Task: estimate the HSE06+D4 result for a (10-10)-oriented film of MgO (~12 Å thick, outermost Mg replaced by Zn).
Answer: calculated lowest direct band-gap energy E_dir 4.154 eV

Task: estimate the PBEsol result for the (11-20) facet of Al2In3P2As3 (space group R3m, rhombohedral) (4.1 Å thick film).
Answer: calculated lowest direct band-gap energy E_dir 1.894 eV

In experiments on Si3N4 (c (cubic), Fd-3m), the band gap is 4.8 eV.
Q: What does PBE0@PBE give for beta-Si3N4 (space group P63/m)?
A: The calculated lowest direct band-gap energy E_dir is 6.750 eV.

Q: What does PBEsol give for a two-dimensional structure of YOI (space group P4/nmm, tetragonal) (1L nanosheet)?
A: The calculated lowest direct band-gap energy E_dir is 3.855 eV.

Task: estimate the WC result for InYN2 (space group I4_1/amd, tetragonal).
Answer: calculated lowest direct band-gap energy E_dir 1.401 eV

Task: estimate the PBE0@PBE result for In6Se5S (space group Cm, monoclinic).
Answer: calculated lowest direct band-gap energy E_dir 1.717 eV

Task: estimate the PBEsol result for the (010) facet of In2BrI (space group Amm2, orthorhombic) (9.3 Å thick film).
Answer: calculated lowest direct band-gap energy E_dir 1.329 eV

In experiments on bulk ZnS (6H, P63mc), the band gap is 3.84 eV.
Q: What does HSE06@PBE give for the (10-10) facet of 6H-ZnS (7.8 Å thick film)?
A: The calculated lowest direct band-gap energy E_dir is 1.986 eV.

In the lab, bulk GaInO3 (β-Ga2O3 type, C2/m) shows a band gap of 3.3 eV (approximate).
Task: estimate the PBE result for the (100) facet of β-GaInO3 (12.7 Å thick film).
Answer: calculated lowest direct band-gap energy E_dir 1.832 eV

Task: estimate the LDA result for the (11-20) facet of AlGaN2 (space group P3m1, trigonal) (7.9 Å thick film).
Answer: calculated lowest direct band-gap energy E_dir 2.046 eV

In experiments on bulk SnRb2Cl6 (Fm-3m), the optical gap is 4.42 eV (powder, diffuse reflectance).
Q: What does PBE0@PBE give for the (111) facet of vacancy-ordered double perovskite SnRb2Cl6 (17.5 Å thick film)?
A: The calculated lowest direct band-gap energy E_dir is 4.765 eV.

In experiments on bulk HfO2 (phase not stated), the smallest direct gap is 5.9 eV.
Task: estimate the HSE06@PBE result for the (100) facet of HfO2 (space group Pca2_1, orthorhombic) (5.2 Å thick film).
Answer: calculated lowest direct band-gap energy E_dir 5.922 eV

In experiments on bulk GaAgSe2 (I-42d), the band gap is 1.83 eV (direct).
Task: estimate the HSE06@PBE result for the (110) facet of chalcopyrite GaAgSe2 (8.6 Å thick film).
Answer: calculated lowest direct band-gap energy E_dir 2.232 eV

Task: estimate the HSE06@PBE result for the (010) surface of BaGa2As2 (space group P21/c) (14.8 Å film).
Answer: calculated lowest direct band-gap energy E_dir 1.478 eV

Task: estimate the HSEsol result for WMoO4 (space group Cm).
Answer: calculated lowest direct band-gap energy E_dir 2.171 eV

Task: estimate the PBE0@PBE result for the (100) facet of Al3Ga2P3As2 (space group Imm2, orthorhombic) (7.9 Å thick film).
Answer: calculated lowest direct band-gap energy E_dir 2.631 eV

Measurements on bulk Si (Fd-3m) find a smallest direct gap of 3.4 eV (300 K).
Task: estimate the HSE06 result for the (001) facet of Si (space group C2/m, monoclinic) (H-terminated 17.4 Å slab).
Answer: calculated lowest direct band-gap energy E_dir 1.733 eV

Q: What does PBE+D3(BJ) give for a two-dimensional structure of Zn2PI (space group R3m, rhombohedral) (1L nanosheet)?
A: The calculated lowest direct band-gap energy E_dir is 1.182 eV.

Experiment gives ZnTe (P63mc) an optical gap of 3.13 eV (nanostructure, 1.5 nm, (11-20) face, UV-Vis absorption).
Q: What does PBE give for the (11-20) facet of wurtzite ZnTe (12.8 Å thick film)?
A: The calculated lowest direct band-gap energy E_dir is 1.890 eV.

In the lab, InP (P63mc) shows a band gap of 1.42 eV (nanostructure, 300 K, photoluminescence).
Task: estimate the PBE+D4 result for the (11-20) facet of wurtzite InP (space group P6_3mc, hexagonal) (8.4 Å thick film).
Answer: calculated lowest direct band-gap energy E_dir 1.517 eV

Q: What does rev-vdW-DF2 give for a two-dimensional structure of Sn2SeTe (space group C2/m, monoclinic) (2-layer)?
A: The calculated lowest direct band-gap energy E_dir is 0.655 eV.

Measurements on bulk BaS (NaCl structure, Fm-3m) find a smallest direct gap of 3.94 eV (2 K, at X).
Task: estimate the HSE06 result for the (110) facet of rock-salt BaS (space group Fm-3m, cubic) (6.7 Å thick film).
Answer: calculated lowest direct band-gap energy E_dir 2.017 eV

Task: estimate the LAK result for a (101)-oriented film of TiO2 (thickness t ≈ 10 Å).
Answer: calculated lowest direct band-gap energy E_dir 2.630 eV

Task: estimate the PBE result for Al2AsSb (space group R3m, rhombohedral).
Answer: calculated lowest direct band-gap energy E_dir 0.478 eV

Task: estimate the PBE result for antifluorite Li2Te (space group Fm-3m, cubic).
Answer: calculated lowest direct band-gap energy E_dir 3.141 eV

Experimentally, Hf2SSe3 (alloy, P-3m1) has a band gap of 1.35 eV (300 K, optical absorption edge).
Task: estimate the PBE0@PBE result for Hf2SSe3 (space group Pm, monoclinic).
Answer: calculated lowest direct band-gap energy E_dir 2.220 eV

Q: What does HSE06@PBE give for the (11-20) facet of KCsBr2 (space group P-3m1, trigonal) (7.1 Å thick film)?
A: The calculated lowest direct band-gap energy E_dir is 4.957 eV.

Task: estimate the rSCAN result for AlBN2 (space group R3m, rhombohedral).
Answer: calculated lowest direct band-gap energy E_dir 4.588 eV

Task: estimate the HSE06@PBE result for a sheet of In2GaSe3 (space group Cm) (1 layer).
Answer: calculated lowest direct band-gap energy E_dir 2.397 eV

Task: estimate the HSE06@PBE result for MgCdSSe (space group R3m, rhombohedral).
Answer: calculated lowest direct band-gap energy E_dir 2.245 eV

Measurements on bulk As2Se3 (phase not stated) find a smallest direct gap of 2.0 eV (single crystal, 300 K, optical absorption).
Task: estimate the HSE03 result for a two-dimensional structure of As2Se3 (space group C2/m, monoclinic) (2-layer).
Answer: calculated lowest direct band-gap energy E_dir 1.117 eV

As measured, bulk CsCl (Pm-3m) has a band gap of 8.1 eV.
Q: What does HSE06@PBE give for the (110) surface of alpha-CsCl (space group Pm-3m) (5.8 Å film)?
A: The calculated lowest direct band-gap energy E_dir is 5.594 eV.